First-principles data

trigonal GeH (germanium monohydride) (P-3m1, #164)
functional: r2SCAN+rVV10
remark: doubtful: two programs disagree under rev-vdW-DF2
atomic volume: 17.0 A^3/atom

HfGeTi2O8 (P422), at 15 GPa
functional: DFT-PBE
computed E<sub>g</sub>: 0.68 eV

cubic Ba<sub>2</sub>AlTaO<sub>6</sub> (barium aluminum tantalate) (Fm-3m, #225)
functional: HSE06@PBE
computed direct band gap: 5.457 eV

monoclinic GeCdZn<sub>2</sub>O<sub>4</sub> (Pm, #6)
functional: MACE-MPA-0 (machine-learned potential)
formation enthalpy: -1.32 eV per atom

triclinic FeZnTi<sub>2</sub>O<sub>6</sub> (P1, #1)
functional: PBE+U
a: 5.120 Å
unit cell dimension b: 5.131 Å
lattice parameter c: 5.552 Å

orthorhombic SrCaNiF<sub>6</sub> (Aea2, #41)
functional: PBE+U
maximum local spin moment: 1.840 μ_B

hexagonal NbSiC<sub>2</sub> (P6<sub>3</sub>mc, #186), at 20 GPa
functional: DFT-PBEsol
remark: without LO-TO splitting
top zone-centre optical mode: 799 cm^-1

Tl3AsS3 (R3m)
functional: DFT-PBEsol
atomic volume: 25.7 A^3/atom
experimental value: volume 26.41 Å³/atom (diffraction)

rock-salt cerium monotelluride, (001) biaxial strain, ε = +0.75%
functional: CHGNet 0.3.0 (machine-learned potential)
atomic volume: 32.5 A^3/atom
experimental value: unstrained CeTe (Fm-3m): volume 31.95 Å³/atom (diffraction)

rhombohedral Al<sub>2</sub>TeSe (R3m, #160)
functional: PBE+D3(BJ)
orientationally averaged effective hole mass (harmonic average): 0.327 m_0
polycrystalline shear modulus in the Voigt-Reuss-Hill approximation: 17.06 GPa
Young's modulus (Voigt–Reuss–Hill average): 42.61 GPa
elastic stiffness coefficient c<sub>11</sub>: 80.85 GPa
elastic stiffness coefficient c<sub>12</sub>: 20.98 GPa

rhombohedral HfZrTi<sub>2</sub>N<sub>4</sub> (R3m, #160)
functional: AM05
remark: doubtful: it includes the strain energy of another functional's geometry
formation enthalpy: -1.80 eV per atom

YSc2InN4 (P2/m)
functional: LAK
atomic volume: 12.9 A^3/atom